* ordered Sn$_{0.6}$Si$_{0.1}$Ge$_{0.3}$ in No. 160: PBEsol+D3 (remark: doubtful: it includes the strain energy of another functional's geometry) formation energy 0.06 eV per atom
* YTaGe in P4/nmm, on the lattice of YZrGe: DFT (r2SCAN) mean distance to the nearest neighbour 2.913 Å, mean distance from the Ta site to its 8 nearest neighbours 2.900 Å
* Sc$_2$TiO in No. 65, in the unit cell of Sc$_2$ZrO: DFT-PBEsol density of states within about 0.2 eV of the Fermi level 0.998 states/eV per atom, mean Fermi velocity 2.444 10⁵ m/s, Drude plasma energy (mean over directions) 3.304 eV, resistivity times mean free path, ρλ (mean over directions) 12.99 10⁻¹⁶ Ω m²
* CdAt$_2$ in No. 137: HSE06+D3 (remark: without LO-TO splitting) highest zone-center phonon 155 cm⁻¹
* YTiC in No. 129, in the unit cell of YTiO: DFT-PBEsol density of states within about 0.2 eV of the Fermi level 0.874 states/eV per atom
* ordered Al$_{0.25}$In$_{0.5}$Ga$_{0.25}$P$_{0.25}$Sb$_{0.75}$ in No. 6: DFT (LDA) density of states within about 0.4 eV of the Fermi level 0.118 states/eV per atom, highest zone-centre vibration of the computed cell 350.5 cm⁻¹
* MgSe$_2$ in No. 166, +3.6% biaxial strain parallel to (0001): AM05 energy relative to the unstrained cell 16.10 meV/atom, mean in-plane stress, positive in tension 2.778 GPa
* ordered NiGe$_{0.5}$Si$_{0.5}$ in No. 31: MS0 formation energy -0.36 eV per atom
* tin sesquioxide (Sn$_2$O$_3$) in No. 148, -1.2% biaxial strain parallel to (0001): r2SCAN+rVV10 strain normal to the (0001) plane 1.238 %
* tantalum nitride (TaN) in No. 189, under 6 GPa: DFT-PBEsol density of states within about 0.2 eV of the Fermi level 0.095 states/eV per atom
* RbBaAgVSe$_4$ in No. 82: DFT (r2SCAN) density of states within about 0.2 eV of the Fermi level 0.294 states/eV per atom, spin polarisation near the Fermi level 99.91 %, largest spin moment on one atom 1.139 μB
* Ca$_3$SnF$_2$ in No. 63, +0.8% biaxial strain parallel to (001): WC theoretical smallest direct gap 1.034 eV
* Zn$_2$VN$_3$ in No. 36: DFT (r2SCAN) lowest optical phonon at the zone centre (negative if imaginary) 112.8 cm⁻¹, mean lattice thermal conductivity at 300 K 26.06 W/(m K), mean lattice thermal conductivity at 300 K with a single isotope of each element 27.04 W/(m K)
* AgCuAl$_2$O$_4$ in No. 187: DFT-PBEsol (remark: without LO-TO splitting) highest zone-center phonon 809 cm⁻¹
* ordered Sn$_{0.25}$Si$_{0.5}$Ge$_{0.25}$ in No. 8: DFT (r2SCAN) volume 24.1 Å³ per atom
* ZrRhPtIn in No. 119: DFT (r2SCAN) (remark: doubtful) resistivity from phonons at 300 K (in the basal plane) 45.25 μΩ cm, resistivity from phonons at 300 K (along c) 19.25 μΩ cm, electron-phonon coupling constant λ 0.111, electrons' mean free path at 300 K 17.88 nm
* orthorhombic antimony trisulfide, +4.5% biaxial strain parallel to (001): r2SCAN+D3(BJ) energy relative to the unstrained cell 18.52 meV/atom, mean in-plane stress, positive in tension 2.494 GPa
* CuPt-ordered Ga$_{0.5}$Al$_{0.5}$As in No. 160: hybrid DFT (HSE06) (remark: doubtful: it includes the strain energy of another functional's geometry) formation energy -0.55 eV per atom
* HfPtZn$_4$ in No. 191: DFT-PBEsol lowest optical phonon at the zone centre (negative if imaginary) 65.53 cm⁻¹, resistivity from phonons at 300 K (in the basal plane) 18.75 μΩ cm, resistivity from phonons at 300 K (along c) 13.07 μΩ cm, electron-phonon coupling constant λ 0.295, electrons' mean free path at 300 K 11.29 nm
* HfTiMoPd in No. 99: DFT-PBEsol elastic Debye temperature 310.8 K
* KNa$_2$Au$_3$P$_2$ in No. 166: SCAN volume 22.8 Å³ per atom
* MgZn$_2$S$_3$ in No. 156, +1% biaxial strain parallel to (0001): PET-OMat-S (machine-learned potential) volume 21.4 Å³ per atom
* TiVW$_2$N$_2$ in No. 44: DFT-PBEsol volume 11.3 Å³ per atom
* D03 Mg$_3$Nd: DFT-PBEsol volume 25.1 Å³ per atom; vs measured: volume = 25.23 Å³/atom (diffraction)